Calculated properties

With PET-OMat-S (machine-learned potential), we obtain for UAl3 [Pm-3m] (remark: not the ground state) a mean atomic volume of 19 Å³ per atom. As measured, UAl3 (Pm-3m) has a volume of 19.23 Å³/atom (diffraction).
With PET-OMat-S (machine-learned potential), we obtain for InCuSb [F-43m] a mean atomic volume of 23 Å³ per atom.